Calculations on ZrSb₂ (zirconium diantimonide) [P4/nmm] with PET-OMAD-S (machine-learned potential) yield a mean atomic volume of 23.8 Å3/atom. As measured, ZrSb2 (Pnnm) has a volume of 24.13 Å³/atom (diffraction). With MACE-MPA-0 (machine-learned potential), we obtain for ordered Mg₀.₅Hg₀.₅S [I4₁/amd] a K0 of 61 GPa.